Computed values

When Pb3TiO6 in R3 is calculated with DFT-HSE06, the volume is 19.1 Å³ per atom.

When Cs2Mg25H52 (cesium magnesium hydride) in #121 is calculated with r2SCAN+rVV10, the volume is 10.9 Å³ per atom.

We ran DFT-r2SCAN on AsBiO4 in #141 and found that its volume is 14.2 Å³ per atom. In the lab, AsBiO4 (P21/c) shows a volume of 13.35 Å³/atom (diffraction).

We ran optB86b-vdW on SSeSi in #14 and found that its volume is 24.9 Å³ per atom.

When L12 Pt3Sn in Pm-3m is calculated with DFT-r2SCAN, the volume is 16.3 Å³ per atom. Measurements on Pt3Sn (Pm-3m) find a volume of 16.00 Å³/atom (diffraction).

When O32Sb2Sn23Sr7 in #1 is calculated with DFT-r2SCAN, the volume is 18.8 Å³ per atom.

When CoGa2S4 (cobalt gallium sulfide) in #82 is calculated with DFT-r2SCAN, the volume is 20.7 Å³ per atom.

We ran r2SCAN+rVV10 on NaTa3N4 (sodium tantalum nitride) in #164 and found that its volume is 11.1 Å³ per atom.